## Ti$_6$CSb [R-3, no. 148]
vdW-DF-cx results
computed E$_{gap}$: 0.00 eV

## LaAsO4 [I41/amd]
HSE results
computed E$_{gap}$: 6.10 eV

## MgRhCuZn [Pmmm, no. 47]
HSE results
computed E$_{gap}$: 0.00 eV

## Sn$_2$S$_2$SeTe [P3m1, no. 156], +0.5% [1-100] uniaxial strain
r2SCAN+rVV10 results
computed E$_{gap}$: 0.00 eV

## KTaO3 [Pm-3m], +1.5% uniaxial strain along [110], other dimensions held
MGGAC results
computed E$_{gap}$: 2.66 eV
expt.: unstrained KTaO3 (Pm-3m): band gap = 3.5 eV (powder, diffuse reflectance)

## Ga$_5$PBi$_3$Sb [R3m, no. 160]
HSE results
computed E$_{gap}$: 0.00 eV

## ordered Sc$_{0.5}$In$_{0.5}$N [Pmmn, no. 59], -1% [001] uniaxial strain
DD-r2SCANH results
computed E$_{gap}$: 2.97 eV

## RuAuBi$_2$O$_6$ [R3, no. 146]
GGA-PBEsol results
computed E$_{gap}$: 0.00 eV

## In2AlN3 [P-3m1]
SG4 results
computed E$_{gap}$: 1.15 eV

## Mg$_3$MnSe$_2$Te$_2$ [R3m, no. 160]
HSE results
remark: not the ground state
computed E$_{gap}$: 1.69 eV

## Hf$_2$NbSb [P4/mmm, no. 123]
HISS results
computed E$_{gap}$: 0.00 eV

## HgTe [P3$_2$21, no. 154], biaxially strained by +2% in the (11-20) plane
GGA-PBEsol results
computed E$_{gap}$: 0.33 eV
expt.: unstrained HgTe (F-43m): band gap = 0.0 eV (300 K)

## RbK3Zn2As2H2 [Pm, monoclinic], -2.4% uniaxial strain along [001]
PBEsol+D3(BJ) results
computed E$_{gap}$: 1.56 eV

## ZrPt$_2$S$_2$Se$_4$ [P3m1, no. 156], +4.5% shear deformation between [11-20] and [1-100]
HISS results
remark: doubtful
computed E$_{gap}$: 0.22 eV

## LaZnPb [P63mc]
WC results
computed E$_{gap}$: 0.00 eV

## BaSn$_2$O$_3$ [C2/c, no. 15], +2.25% shear deformation between [001] and [010]
r2SCAN+D3(BJ)-ATM results
computed E$_{gap}$: 1.33 eV

## InAl$_2$N$_3$ [P3m1, no. 156], -1.5% [0001] uniaxial strain
HSE results
computed E$_{gap}$: 2.46 eV

## Hf$_4$N$_4$At$_3$Br [Fmm2, no. 42]
HSE06+D3(BJ) results
computed E$_{gap}$: 2.09 eV

## bcc SF$_6$ [Im-3m, no. 229], at 2 gigapascals
PBEsol+D3(BJ) results
computed E$_{gap}$: 5.73 eV

## Al2PAs [P3m1], -1.2% biaxial strain in the (0001) plane
HSE results
computed E$_{gap}$: 2.36 eV

## Cd$_6$HfO$_8$ [Fm-3m, no. 225]
HSE results
computed E$_{gap}$: 1.56 eV

## Ti$_2$TaPd$_3$Ge$_3$ [Amm2, no. 38]
HSE results
computed E$_{gap}$: 0.00 eV

## Au$_3$AgZn$_4$ [R-3m, no. 166], +2.25% shear deformation between [0001] and [11-20]
HSE results
computed E$_{gap}$: 0.00 eV

## Cu$_2$Co$_2$PtNi [P4/mmm, no. 123], biaxially strained by +1% in the (001) plane
DFT-LDA results
computed E$_{gap}$: 0.00 eV